DFT-HSE06 predicts that ZnMnCaP₂ (space group #156) has a calculated least direct gap of 1.71 eV.
DFT-HSE06 gives cubic perovskite BaSiO3 (space group Pm-3m) a calculated least direct gap of 3.33 eV, a density of 6.59 g/cm³ and an energy above competing phases of 554 meV/atom. In the lab, BaSiO3 (orthorhombic, P212121) shows a density of 4.399 g/cm³ (298 K).
DFT-HSE06 predicts that NbTaBi₂O₈ (space group #5) has a calculated least direct gap of 3.89 eV.
HSE06+D3 predicts that ZrSb₂Se₅ (space group #12) has a calculated least direct gap of 0.10 eV, a density of 5.79 g/cm³ and an energy above competing phases of 71 meV/atom.
DFT-HSE06 gives corundum-type rhodium(III) oxide a calculated least direct gap of 2.73 eV and a density of 8.10 g/cm³. When it is measured, the density is 8.2 g/cm³ (rhombohedral). When Rh2O3 (III, Pbca) is measured, the band gap is 1.2 eV.
DFT-HSE06 predicts that M'-YTaO4 (space group P2/c) has a calculated least direct gap of 6.10 eV and a calculated band gap with spin-orbit coupling of 5.67 eV. In the lab, it shows an optical gap of 5.1 eV (at an unstated temperature, from absorption and luminescence, on a powder). In the lab, YTaO4 (C2/c) shows a band gap of 5.0 eV (transmittance).
DFT-HSE06 predicts that RhAs2 (space group P21/c) has a calculated least direct gap of 0.76 eV. Measurements on it find an optical gap of 1.15 eV (300 K, direct).
HSE06+D3 predicts that HgIn2Se4 (space group P21/m) has a calculated least direct gap of 0.91 eV, a density of 6.53 g/cm³ and an energy above competing phases of 32 meV/atom. In the lab, HgIn2Se4 (I-4) shows a band gap of 1.45 eV. In the lab, HgIn2Se4 (defect chalcopyrite, I-4) shows a density of 6.3 g/cm³.
DFT-HSE06 gives LiNbO3-type zinc metastannate a calculated least direct gap of 3.15 eV. As measured, it has a band gap of 3.4 eV.
DFT-HSE06 gives BiHg2F5 (space group Amm2) a calculated least direct gap of 4.59 eV.
DFT-HSE06 predicts that GaGeSe (space group #166) has a calculated least direct gap of 0.85 eV.
DFT-HSE06 gives rubidium hypophosphite (RbH₂PO₂) (space group #44) a calculated least direct gap of 6.23 eV, a density of 2.46 g/cm³ and an energy above competing phases of 57 meV/atom.
DFT-HSE06 gives perovskite potassium magnesium fluoride (space group #221) a calculated least direct gap of 10.02 eV.
DFT-HSE06 predicts that FeBa₂IO₆ (space group #225) has a calculated least direct gap of 1.92 eV.
r²SCAN+D4 predicts that Zn₃Te₂I₂ (space group #26) has a calculated least direct gap of 2.21 eV.
DFT-HSE06 predicts that TlNaSb₂S₄ (space group #5) has a calculated least direct gap of 1.08 eV.
DFT-HSE06 gives TiCs₂Ge₃O₉ (space group #155) a calculated least direct gap of 5.22 eV.
DFT-HSE06 gives lead metagermanate (PbGeO₃) (space group #148) a calculated least direct gap of 4.53 eV.
DFT-HSE06 gives ScHO (space group #216) a calculated least direct gap of 5.00 eV.
DFT-r2SCAN predicts that LiSi₂P₃ (space group #44) has a calculated least direct gap of 0.36 eV.
DFT-HSE06 predicts that ZnRuSrH₆ (space group #216) has a calculated least direct gap of 3.79 eV.
DFT-HSE06 predicts that zirconium vanadate (ZrV₂O₇) (space group #205) has a calculated least direct gap of 4.18 eV and a density of 2.89 g/cm³. Experimentally, it has an optical gap of 2.05 eV (ceramic, 298 K, UV-vis absorption) and a density of 3.0223 g/cm³ (cubic, ceramic, 300 K, XRD Rietveld refinement).
DFT-HSE06 predicts that MgLi₂H₄ (space group #139) has a calculated least direct gap of 5.20 eV.
DFT-HSE06 predicts that tin(II) chloride fluoride (SnClF) (space group #62) has a calculated least direct gap of 4.14 eV.